| formula | space group | theory | result | measured |
|---|---|---|---|---|
| CaSO4 | P6222 | HISS | calculated E_g (HISS) 8.60 eV; calculated HISS minimum direct gap minus fundamental gap 0.00 eV | - |
| GaAlN2 | P3m1 | HISS | calculated E_g (HISS) 5.11 eV; calculated HISS minimum direct gap minus fundamental gap 0.00 eV | - |
| GaSiS3 | P-31m, no. 162 | HISS | calculated E_g (HISS) 2.60 eV; calculated HISS minimum direct gap minus fundamental gap 0.42 eV | - |
| SrGeSe2 | Pmc21 | HISS | calculated E_g (HISS) 1.34 eV; calculated HISS minimum direct gap minus fundamental gap 0.04 eV | - |
| ZnBe3Te4 | P-43m, no. 215 | HISS | calculated E_g (HISS) 2.96 eV; calculated HISS minimum direct gap minus fundamental gap 0.00 eV | - |
| Rb2CdSnTe4 | I-42m, no. 121 | HISS | calculated E_g (HISS) 1.82 eV; calculated HISS minimum direct gap minus fundamental gap 0.32 eV | - |
| Ca2Al2Sn2O9 | Pbcn, no. 60 | HISS | calculated E_g (HISS) 5.88 eV; calculated HISS minimum direct gap minus fundamental gap 0.00 eV | - |
| CaGe2O3 | Pnma | HISS | calculated E_g (HISS) 3.40 eV; calculated HISS minimum direct gap minus fundamental gap 0.16 eV | - |
| D022 VAl3 | - | HISS | calculated E_g (HISS) 0.00 eV | - |
| Zn3InAlO6 | R3m, no. 160 | HISS | calculated E_g (HISS) 4.03 eV; calculated HISS minimum direct gap minus fundamental gap 0.00 eV | - |
| CdSnP2 chalcopyrite | - | HISS | calculated E_g (HISS) 1.58 eV; calculated HISS minimum direct gap minus fundamental gap 0.00 eV | band gap = 1.16 eV (300 K, reflectance spectra) |
| chalcopyrite BeSnAs2 | - | HISS | calculated E_g (HISS) 1.58 eV; calculated HISS minimum direct gap minus fundamental gap 0.20 eV | - |
| Cu2CdSnTeSe3 | Cm, no. 8 | HISS | calculated E_g (HISS) 0.95 eV; calculated HISS minimum direct gap minus fundamental gap 0.00 eV | - |
| ordered Cd0.2Zn0.8O | I-4m2, no. 119 | HISS | calculated E_g (HISS) 2.72 eV; calculated HISS minimum direct gap minus fundamental gap 0.00 eV | - |
| CuIn5Se8 | P-42m | HISS | calculated E_g (HISS) 1.47 eV; calculated HISS minimum direct gap minus fundamental gap 0.00 eV | CuIn5Se8 (P-42m): band gap = 1.32 eV (film) |
| CuMg2AlSe4 | I-42m, no. 121 | HISS | calculated E_g (HISS) 3.30 eV; calculated HISS minimum direct gap minus fundamental gap 0.00 eV | - |